Within r²SCAN+rVV10, CsNO3 (cesium nitrate) in Pmmn is found to have a formation energy of -1.13 eV/atom. Experiment gives CsNO3 (P31) a formation enthalpy of -506.1 kJ/mol (298.15 K, National Bureau of Standards evaluation of thermochemical measurements).